Computed values

We ran DFT-PBE on neutral Vac_{Se} in ZrSSe (Imma) (24-atom cell) and found that its theoretical largest gap near EF is 0.654 eV and its theoretical energy separation between the highest filled and lowest empty states is 0.000 eV. In experiments on undoped ZrSSe (alloy, P-3m1), the band gap is 1.32 eV (optical absorption).
When neutral Vac_{K} in K₂TaNbO₆ (Fm3̄m) (40-atom cell) is calculated with DFT-r2SCAN, the theoretical largest gap near EF is 2.487 eV and the theoretical energy separation between the highest filled and lowest empty states is 0.000 eV. As measured, undoped KTa0.5Nb0.5O3 (alloy) has a band gap of 3.6 eV.